Simulation summary

Ta2Pb (I4/mmm, No. 139) | HSEsol | Θ_D (elastic): 292.7 K
RbTlCuAuI4 (C2, No. 5) | GGA-PBEsol | lowest Γ-point phonon frequency excluding acoustic modes (imaginary reported as negative): 19.53 cm-1
TaMoIr2 (Cmmm, No. 65) | HSE (remark: doubtful: it includes the strain energy of another functional's geometry) | formation energy from the elements: -0.54 eV/atom
InGaAl4P2Sb4 (Cm, No. 8) | r²SCAN | lowest Γ-point phonon frequency excluding acoustic modes (imaginary reported as negative): 55.31 cm-1
La2S2Te (P-3m1) | GGA-PBEsol | volume: 29.1 Å3/atom
TaAlPt4 (F-43m, No. 216) | EAM (force field) | bulk modulus: 180 GPa
LiAg2Sc3O6 (C2/m, No. 12) | GGA-PBEsol | Θ_D (elastic): 387.4 K
Lu3Cu2AgO6 (C2/m, No. 12) | r²SCAN+rVV10 | formation energy from the elements: -2.56 eV/atom
IrLiIn2 (Fm-3m, No. 225) | PET-MAD-S 1.6 (machine-learned potential) | volume: 17.0 Å3/atom [lab value: volume 16.88 Å³/atom (diffraction)]
NaHgBiS4 (I-4, No. 82) | r²SCAN | formation energy from the elements: -0.29 eV/atom
RbZnAlBr6 (P312, No. 149) | PET-OMAD-S (machine-learned potential) | volume: 32.2 Å3/atom
TiPt4 (I4/m, No. 87) | SevenNet-l3i5 (machine-learned potential) | volume: 15.4 Å3/atom
Ca6STeSe4 (C2/m, No. 12) | PET-MAD-S 1.6 (machine-learned potential) | lowest Γ-point phonon frequency excluding acoustic modes (imaginary reported as negative): 91.94 cm-1
Mg2YZn3 (P4/mmm, No. 123) | r²SCAN+SOC (remark: doubtful) | mean density of states in a window of roughly ±0.2 eV centred on E_F: 0.432 states/eV per atom
CsLaS2 (P63/mmc, No. 194) | PBEsol+SOC | electron effective mass m*: 0.59 mₑ
Sr3Ca3GeO8 (C2/m) | M06-2X | computed smallest valence-to-conduction band gap at the same k-point: 6.198 eV
VMnAl2 (F-43m) | PBEsol+DMFT | computed E_gap: 0.32 eV
InAl5P6 (P3m1) | PET-OMat-S (machine-learned potential) | formation energy from the elements: -0.54 eV/atom
Ca3AlGa2Si2NbO14 (C2, No. 5), +1% [100] uniaxial strain | r²SCAN | maximum distance from Ga to its first-shell neighbors: 1.861 Å | average strain perpendicular to the loading direction: -0.284 %
CsLiZrBr4Cl2 (C2, No. 5) | r²SCAN | volume: 36.1 Å3/atom
Mg2Zn3STe4 (R3m, No. 160), (11-20) plane strained biaxially by +1% | CAM-B3LYP | computed smallest valence-to-conduction band gap at the same k-point: 4.471 eV
In5P3AsSb (Cm), +2.25% biaxial strain in the (001) plane | LDA | volume: 27.7 Å3/atom
BePb2S3 (Immm, No. 71) | optPBE-vdW (remark: doubtful: it includes the strain energy of another functional's geometry) | formation energy from the elements: -0.53 eV/atom
Pt5NiSi3 (Amm2, No. 38) | r²SCAN | mass density: 14.72 g/cm^3 | ⟨d_NN⟩: 2.386 Å | lattice parameter a: 3.581 Å | lattice parameter b: 11.19 Å | cell length c: 6.297 Å | mean distance d_avg of the 12 nearest atoms from the Ni site: 2.632 Å